Simulation summary

[SevenNet-0 (machine-learned potential)] Ca3PIBr2 [P4/mmm]: minimum optical phonon frequency ω_min at the Γ point (imaginary modes negative) = 20.07 cm⁻¹
[r²SCAN] NiAs-type aluminum arsenide [P63/mmc], (0001) biaxial strain, ε = +1.2%: a = 3.806 Å, cell parameter along the c axis = 5.863 Å, density ρ = 4.601 g/cm^3, mean nearest-neighbour distance = 2.641 Å, shortest center-to-vertex distance in the Al coordination polyhedron = 2.641 Å, first-shell Al bond distance (max.) = 2.641 Å [experiment: unstrained AlAs (zincblende, F-43m): density = 3.76 g/cm³ (calculated from lattice parameter)]
[r²SCAN+D3(BJ)] tetradymite-type Bi2Te2Se, uniaxial strain ∥ [1-100]: -1.5%: theoretical band gap Eg = 0.58 eV [experiment: unstrained Bi2Te2Se (kawazulite, rhombohedral tetradymite-type, R-3m): band gap = 0.3 eV (single crystal, 295 K, infrared reflectance with Kramers-Kronig analysis)]
[HSEsol] W2InScN6 [Pm], (100) biaxial strain, ε = -3%: minimum optical phonon frequency ω_min at the Γ point (imaginary modes negative) = 59.18 cm⁻¹